{"formula": "RbK2GdV2O8", "sg": "P-3m1", "xc": "r²SCAN+U", "bulk modulus [GPa]": 49}
{"formula": "CdAlSbS", "sg": "Pca21", "xc": "r2SCAN", "bulk modulus [GPa]": 54}
{"formula": "Ag5Al6", "sg": "C2/m", "xc": "r2SCAN", "bulk modulus [GPa]": 99}
{"formula": "rhombohedral Y2Fe17", "sg": "R-3m, #166", "xc": "r2SCAN", "bulk modulus [GPa]": 138}
{"formula": "Ti-Fe-Ni compound TiFeNi6", "sg": "Fm-3m, #225", "xc": "r2SCAN", "bulk modulus [GPa]": 210}
{"formula": "silver gold telluride (Ag3AuTe2)", "sg": "I4132, #214", "experiment": "bulk modulus = 52 GPa (cubic petzite, powder, high-pressure XRD)", "xc": "r2SCAN", "bulk modulus [GPa]": 46}
{"formula": "tin sulfide (SnS2)", "sg": "Fd-3m, #227", "experiment": "SnS2 (berndtite, P-3m1): bulk modulus = 29 GPa (single crystal, isothermal, linear P-V fit to 5 GPa, static compression)", "xc": "r2SCAN", "bulk modulus [GPa]": 45}
{"formula": "Cu2 Pb1 S1 Te2", "sg": "Imm2, #44", "xc": "r2SCAN", "bulk modulus [GPa]": 52}
{"formula": "NaInGe2O6", "sg": "C2/c", "xc": "r²SCAN+rVV10", "bulk modulus [GPa]": 89}
{"formula": "cadmium zinc oxide (Cd5ZnO6)", "sg": "C2/m, #12", "xc": "r2SCAN", "bulk modulus [GPa]": 152}
{"formula": "Co1 Ge1 S1", "sg": "Pbca, #61", "xc": "r2SCAN", "bulk modulus [GPa]": 134}
{"formula": "Ta-Zn compound Ta3Zn", "sg": "Fm-3m, #225", "xc": "r2SCAN", "bulk modulus [GPa]": 183}
{"formula": "calcium iron oxide (Ca2Fe7O11)", "sg": "C2/m, #12", "xc": "r²SCAN+U", "bulk modulus [GPa]": 167}
{"formula": "indium tin sulfide (InSn2S4)", "sg": "Cmmm, #65", "xc": "r2SCAN", "bulk modulus [GPa]": 53}
{"formula": "Ag2MgSiTe4", "sg": "I-42m", "xc": "r2SCAN", "bulk modulus [GPa]": 44}
{"formula": "Sr-Cd-In compound SrCd2In", "sg": "Amm2, #38", "xc": "r2SCAN", "bulk modulus [GPa]": 42}
{"formula": "potassium zinc phosphide (KZn4P3)", "sg": "R-3m, #166", "xc": "r²SCAN+rVV10", "bulk modulus [GPa]": 59}
{"formula": "Al1 B1 Ba1 O4", "sg": "R3, #146", "xc": "r2SCAN", "bulk modulus [GPa]": 106}
{"formula": "skippenite (Bi2TeSe2)", "xc": "r²SCAN+D4", "bulk modulus [GPa]": 31}
{"formula": "zirconium niobium nitride (ZrNbN)", "sg": "P4/nmm, #129", "xc": "r2SCAN", "bulk modulus [GPa]": 208}
{"formula": "ZnAl2S4", "sg": "Fd-3m", "xc": "r2SCAN", "bulk modulus [GPa]": 95}
{"formula": "potassium sodium iron oxide (K3NaFe2O8)", "sg": "P-3m1, #164", "xc": "r²SCAN+U+rVV10", "bulk modulus [GPa]": 39}
{"formula": "Al1 C2 Li1 O6", "sg": "R-3, #148", "xc": "r²SCAN+U", "bulk modulus [GPa]": 88}
{"formula": "Ba4Cu3Mn2O4S4", "sg": "Ibam", "xc": "r2SCAN", "bulk modulus [GPa]": 80}